Computed values

Q: What does DFT (PBEsol) give for Lu3Pd2Ga9 (Immm)?
A: The calculated band gap is 0.0 eV.

Task: estimate the hybrid DFT (HSE06) result for KGdSe4 (P4/nbm).
Answer: calculated least direct gap 2.26 eV and calculated band gap with spin-orbit coupling 1.31 eV

Q: What does r²SCAN+rVV10 give for TaVO4 (I41md)?
A: The net magnetic moment is 0.3 μB per atom.

Q: What does DFT (r2SCAN) give for CeRuAl (Pnma)?
A: The formation energy is -0.6 eV per atom.

Q: What does the RPA on the rivals' mixture (on r²SCAN's orbitals) give for Ga2GeTe (I-42d)?
A: The energy above the rivals' mixture by the RPA is -27 meV per atom.

Q: What does DFT (r2SCAN) give for Ce2(CN2)NCl (Cmmm) (remark: the magnetic order is undecided)?
A: The largest atomic moment is 0.91 μB and the magnetisation is 0.19 T.

Experiment gives SrGa2O4 (phase not stated) an optical gap of 4.7 eV (optical absorption).
Task: estimate the an optimally tuned hybrid with spin-orbit coupling result for SrGa2O4 (P21/c).
Answer: calculated band gap 6.1 eV

Task: estimate the DFT (r2SCAN) result for BiThTe (P4/nmm).
Answer: energy of the cheapest swap of two unlike atoms 0.39 eV

Q: What does DFT (r2SCAN) give for the (2 1 0) surface plane of NbNiP (Pnma)?
A: The adsorption energy of O by r2SCAN is -0.70 eV, the adsorption energy of C by r2SCAN is 2.22 eV and the adsorption energy of C less that of O by r2SCAN is 2.917 eV.

Task: estimate the r²SCAN+rVV10 result for Hf2SiSe2 (R-3m).
Answer: volume 22 Å³ per atom

Task: estimate the DFT (r2SCAN) result for IrSbTe (P213).
Answer: formation energy -0.5 eV per atom

Q: What does DFT (r2SCAN) give for the (1 1 4) surface plane of CaBi2S2F4 (I4/mmm)?
A: The surface energy is 0.5 J/m².

Task: estimate the DFT (r2SCAN) result for Sr4SnO6 (R-3c).
Answer: binding energy of a hydrogen-like donor 31.1 meV, orbital radius of a hydrogen-like donor 15.2 Å and static permittivity that screens a point charge 15.1

Q: What does DFT (r2SCAN) give for SbO(AsO4) (P212121)?
A: The bulk modulus is 67 GPa.

Task: estimate the DFT (r2SCAN) result for CaGa2S4 (Cccm).
Answer: electronic permittivity by r2SCAN 5.25

Task: estimate the DFT (r2SCAN) result for BaAg2GeS4 (I-42m).
Answer: electronic permittivity by r2SCAN 6.09

As measured, TaSe2 (P63/mmc) has a volume of 21.58 Å³/atom (diffraction).
Task: estimate the r²SCAN+rVV10 result for 4H(a)-TaSe2.
Answer: volume 22 Å³ per atom

Q: What does DFT (r2SCAN) give for LaBiTe (P4/nmm)?
A: The formation energy is -1.4 eV per atom.

Task: estimate the DFT (r2SCAN) result for a neutral N vacancy in Nd3B2N4 (Immm) (remark: 4f moments left out).
Answer: change of the net moment by a vacancy 0.00 μB

Q: What does r²SCAN+rVV10 give for La2YO3 (P-3m1)?
A: The mean linear thermal expansion at 300 K in the full quasi-harmonic approximation by r2SCAN is 10.3 10⁻⁶/K and the share of the positive part of the expansion at 300 K that modes with a negative Grüneisen parameter cancel, by r2SCAN is 0.00 %.

Q: What does DFT (r2SCAN) give for an interstitial S atom in SrLaGa4 (P6/mmm)?
A: The binding energy of one added S atom is 1.17 eV, the volume that one added S atom takes up is 18.4 Å³ and the change of the cell's net moment with one S atom added is 0.00 μB.

Q: What does DFT (r2SCAN) give for SrRhBi (Pnma)?
A: The shear modulus is 27 GPa and the Young's modulus is 73 GPa.

Q: What does B3LYP give for ordered In0.0625Ga1.9375O3 (R3)?
A: The calculated band gap with spin-orbit coupling is 4.51 eV, the density is 6.33 g/cm³ and the energy above competing phases is 68 meV/atom.

Task: estimate the DFT (r2SCAN) result for NaMg30AlO32 (P4/mmm).
Answer: bulk modulus 166 GPa